Computed values

| Formula | Symmetry | Functional | Debye temperature [K] | lab value |
|---|---|---|---|---|
| Li2MoO4 | R-3 | HSE06+D3 | 345 | - |
| orthopyroxene MnGeO3 | - | HSE06 | 437 | Debye temperature 230 K (orthopyroxene (enstatite type), calorimetric, from heat capacity between 15.6 and 29 K) |
| zinc-blende InP | F-43m, #216 | PBE0 | 311 | Debye temperature 321 K |
| A15 Nb3Au | - | HSE06 | 331 | Debye temperature 253 K (by calorimetry) |
| ferroelectric LiTaO3 | R3c | r2SCAN0 | 551 | Debye temperature 452 K (diffraction, tantalum-rich crystal, X-ray Debye-Waller factor) |
| rock-salt PbTe | Fm-3m | HSE06 | 185 | Debye temperature 168 K (rocksalt, single crystal, calorimetric, thermal relaxation calorimetry) |
| LiF | Fm-3m | B3LYP | 712 | Debye temperature 732 K (calorimetric, low-temperature limit) |
| alpha-Zn3P2 | - | r2SCAN0 | 380 | Debye temperature 369 K (tetragonal, 160 K) |